| Crystal | Symmetry | System | Theory | Remark | Net moment [μB/atom] | experimental value |
|---|---|---|---|---|---|---|
| Ba2Sc2MnO6 | I4/mmm | - | PBEsol | - | 0.35 | - |
| CuN₂RbSc | P4̄m2, #115 | - | PBE | - | 0.12 | - |
| CoMn₂Ni | Pmmm, #47 | at 8 GPa | PW91 | - | 0.00 | - |
| B₃Eu₂Fe₁₅Ga₂ | R3̄m, #166 | - | PBE+U | - | 0.69 | - |
| Heusler MnNi2Ge | Fm-3m | at 5 GPa | PBEsol | - | 0.93 | - |
| As₂CoMnNa₂ | P4̄m2, #115 | +1.6% biaxial strain in the (110) plane | PBE | doubtful | 0.26 | - |
| Ba₂FeNbO₆ | P4/mmm, #123 | - | r2SCAN+rVV10 | not the ground state | 0.48 | - |
| MgMn₃Se₄ | P4̄m2, #115 | - | LDA | - | 0.00 | - |
| Ni₂ReSn | Fm3̄m, #225 | - | PBEsol | - | 0.31 | - |
| L10 FeNi | P4/mmm, #123 | at 6 GPa | PBEsol | - | 1.53 | FeNi (alloy, Fm-3m) at ambient pressure: saturation moment per atom 1.64 μB (magnetic induction) |
| double perovskite Ba₂CdO₆Os | - | at 3 GPa | HSEsol | - | 0.20 | - |
| FeMnO₆Sr₂ | P4/mmm, #123 | -0.8% biaxial strain in the (100) plane | PW91 | - | 0.70 | - |
| LuNi5 | P6/mmm | - | LDA | - | 0.00 | - |
| GdO₃Y | P3m1, #156 | - | PBE0 | - | 1.40 | - |
| CrO₈Se₂Tl | C2/m, #12 | - | PBE+U | - | 0.25 | - |
| Co₃RuSi₄ | R3, #146 | - | PBEsol | - | 0.10 | - |